DFT results

HSE06 hybrid DFT run on MgGeSbAs (space group I2₁2₁2₁, #24), 3 + 3 superlattice finished: formation enthalpy = -0.23 eV/atom
r2SCAN meta-GGA run on VCrGaC (space group P3̄m1, #164) finished: formation enthalpy = -0.32 eV/atom
PET-OMAD-S+D3(BJ) (machine-learned potential) run on ZrTiSe₂H₂Br₂ (space group R3m, #160), 2 + 2 superlattice finished: formation enthalpy = -1.17 eV/atom
DFT (PBEsol) run on CoIr₂Si₂ (space group P3̄m1, #164) finished: formation enthalpy = -0.62 eV/atom
MACE-MPA-0 (machine-learned potential) run on Co₂AsTe₂, 2D form (remark: doubtful: it includes the strain energy of another functional's geometry) finished: formation enthalpy = -0.22 eV/atom
DFT (PBEsol) run on CsGeClBr₂ (space group P4mm, #99) finished: formation enthalpy = -1.31 eV/atom
DFT (PBEsol) run on CuScS₂ (space group I4̄2d, #122) finished: formation enthalpy = -1.17 eV/atom
HSE06 hybrid DFT run on B2 IrAl (space group Pm-3m) finished: formation enthalpy = -1.18 eV/atom [expt.: formation enthalpy -185 kJ/mol (give or take 0.018, by direct synthesis calorimetry)]
r2SCAN meta-GGA run on Ba₂Mg₄CoPt (space group C2/m, #12), 2 + 2 superlattice (remark: doubtful: it includes the strain energy of another functional's geometry) finished: formation enthalpy = -0.22 eV/atom
r2SCAN meta-GGA run on VIr₃ (space group Pm3̄m, #221) finished: formation enthalpy = -0.53 eV/atom
DFT (PBEsol) run on Ti₂Ir₂SiGe (space group P6̄m2, #187) finished: formation enthalpy = -0.84 eV/atom
DFT (PBEsol) run on HfFe₂Al (space group Fm3̄m, #225) finished: formation enthalpy = -0.42 eV/atom
DFT-LDA run on NbVCr₄ (space group F4̄3m, #216), 1 + 1 superlattice finished: formation enthalpy = 0.02 eV/atom
HSE06 hybrid DFT run on LaCuHg2 (space group Cmcm) finished: formation enthalpy = -0.36 eV/atom
DFT (PBEsol) run on TaNbFe (space group Fmmm, #69) finished: formation enthalpy = -0.13 eV/atom
optB88-vdW run on PtAuNiGa (space group P4/nmm, #129), 1 + 1 superlattice (remark: doubtful: it includes the strain energy of another functional's geometry) finished: formation enthalpy = -0.17 eV/atom